Calculated properties

Tl2HgSiSe4 [I-42m] by r2SCAN+rVV10 => electron band mass 0.51 m₀
Fe3NiSi [P2_13] by DFT-r2SCAN => avg. Bader vol. (Fe) 11.2 Å^3, avg. Bader vol. (Ni) 11.9 Å^3, avg. Bader vol. (Si) 12.2 Å^3
ordered CsSn0.5Ge0.5Br3 [Fm-3m] by r2SCAN+rVV10 => position of the highest-frequency peak in the bromine NQR spectrum 98.6 MHz
ZnH4C4O4 [C2/c] by DFT-r2SCAN => average volume per atom 10.3 Å^3/atom; vs expt.: volume = 10.05 Å³/atom (125 K, diffraction)